Computed values

* Na2Te, (110) film, about 8 Å thick, with Li for the outermost Na: PBE mean distance to the nearest neighbour 3.001 Å, height between the outermost atoms 4.895 Å, distance from a replaced site to the nearest atom of the rest of the film 3.003 Å
* Al3PAs2 (space group P3m1), (11-20) surface, 4.0 Å film: vdW-DF-cx (remark: doubtful: it includes the strain energy of another functional's geometry) surface energy 0.9 J/m2
* CuBiOTe (space group P4/nmm), (100) surface, 6.0 Å film: PBE+D3(BJ) (remark: doubtful) density of states within about 0.2 eV of the Fermi level 0.134 states/eV per atom
* CsK3 (space group P4/mmm): MACE-MPA-0 (machine-learned potential) volume 84 Å³/atom
* LiBC (space group P63/mmc), neutral B vacancy, 54-atom cell, from the pure elements: PBE defect formation energy 4.9 eV
* Heusler LiPd2Ge, neutral vacancy on the Ge sublattice (V_Ge), 32-atom cell, from the pure elements: PET-OMAD-S (machine-learned potential) defect formation energy 2.2 eV
* ordered Hf0.6Zr0.4N (space group R-3m), neutral vacancy on the N sublattice (V_N) (next to 6 Hf), 30-atom cell, from the pure elements: LDA (remark: doubtful: it includes the strain energy of another functional's geometry) defect formation energy 4.6 eV
* ordered W0.5Mo0.5S1.5Se0.5 (space group P3m1), neutral W on the Mo site (W_Mo), 24-atom cell, from the pure elements: MACE-MPA-0 (machine-learned potential) (remark: doubtful: it includes the strain energy of another functional's geometry) defect formation energy 0.2 eV
* SrZn2P2 (space group P-3m1), Cu substituting for Zn, 1 in 12: r²SCAN substitution energy 0.9 eV
* LaYAl2O6 (space group R32), neutral vacancy on the Al sublattice (V_Al), 40-atom cell: PBE net spin moment of the cell 2.999 μB, largest spin moment on one atom 0.363 μB
* MnNiP (space group P-62m): PBEsol density of states within about 0.4 eV of the Fermi level 0.646 states/eV per atom, spin polarisation near the Fermi level -47.37 %, largest spin moment on one atom 2.150 μB
* GeSiO4 (space group P21/c), (010) surface, 8.7 Å film: PBE0+D3(BJ) calculated smallest direct gap 5.423 eV
* SnGe15 (space group Cm), P substituting for Ge (site 9 of 15), 1 in 30: PBE substitution energy 0.4 eV
* trigonal elemental selenium (space group P3221), under +1.6% of biaxial strain in the (0001) plane: LDA calculated widest gap near the Fermi level 0.534 eV, calculated gap between filled and empty levels 0.534 eV; vs measured: unstrained Se (grey (trigonal), P3121): band gap 1.8 eV
* ordered Sr0.5Ca0.5TiO3 (space group I-42m), (100) surface, 10.9 Å film: PBE surface energy 0.8 J/m2
* ordered Hf0.5Ti0.5Si (space group Pmc21), (010) surface, 10.3 Å film: LDA work function 3.9 eV
* rock-salt ZrN (space group Fm-3m), Nb substituting for Zr, 25% Nb: RPBE density of states within about 0.4 eV of the Fermi level 0.417 states/eV per atom
* SnBiSbTe4 (space group R3m), sheet, 1 layer: HSE06 (remark: doubtful) electron affinity 4.2 eV
* D019 MoCo3 (space group P63/mmc), (0001) surface, 8.2 Å film: PBEsol work function 5.1 eV
* FeCo3 (space group P2/m): SevenNet-0 (machine-learned potential) lowest optical phonon at the zone centre (negative if imaginary) 98.29 cm⁻¹
* TaMoS2Te2 (space group P-6m2), Sb substituting for Ta, 1 in 4: PBE+D3(BJ) lattice constant a 3.307 Å, lattice constant c 13.78 Å, mean distance from the doped site to its 6 nearest neighbours 2.994 Å, change in volume per atom 4.672 %
* Cu4BN2Cl (space group P4/mmm), neutral Cl on the N site (Cl_N), 32-atom cell: PBEsol (remark: doubtful: the result may have an error that comes from the set-up or the analysis) mean outward shift of the defect site's first shell of neighbours 0.335 Å
* ordered CdS0.5Se0.5 (space group R3m), neutral vacancy on the Cd sublattice (V_Cd) (next to 1 S and 3 Se), 28-atom cell: PBEsol mean outward shift of the defect site's first shell of neighbours -0.256 Å, largest shift of a host atom 0.306 Å
* Si2GeP3, sheet: LDA (remark: doubtful: the result may have an error that comes from the set-up or the analysis) electron affinity 4.3 eV
* MoSi2-type Au2Al, (001) surface, 4.4 Å film: PBE (remark: doubtful) density of states within about 0.2 eV of the Fermi level 0.368 states/eV per atom
* AlSe (aluminium monoselenide) (space group C2/m), sheet, 2 layers: PBE0@PBE calculated band gap 2.8 eV
* ordered MoS0.5Se1.5 (space group P-6m2), P replacing S (P_S), 1 in 6: LDA (remark: doubtful: it includes the strain energy of another functional's geometry) substitution energy 1.6 eV
* ordered Hf0.5Zr0.5S1.5Se0.5 (space group Pm), sheet, 1 layer: PBE+D3(BJ) cleavage energy 0.4 J/m2
* Nb3Ag (space group P2/m), neutral Ag on the Nb site (Ag_Nb) (site 1 of 2), 32-atom cell, Nb-rich: PET-OMAD-S (machine-learned potential) defect formation energy -0.1 eV
* cubic perovskite barium zirconium oxide: PBE calculated band gap 3.1 eV; vs measured: band gap 5.0 eV (perovskite, powder, optical spectroscopy)
* ordered Mg0.875Zn0.125O (space group Cmmm), N replacing O (N_O) (site 2 of 4), 1 in 16: PBE net spin moment of the cell 1 μB, largest spin moment on one atom 0.445 μB
* GeSi5N8 (space group Pm), S substituting for N (site 3 of 8), 1 in 16: PBEsol net spin moment of the cell 1 μB, largest spin moment on one atom 0.047 μB